C24H12B2N4O4 (P-1): theory against experiment

Volume: lab: 11.24 Å³/atom (173 K, diffraction) | calculated: r2SCAN+rVV10 10.54 Å³/atom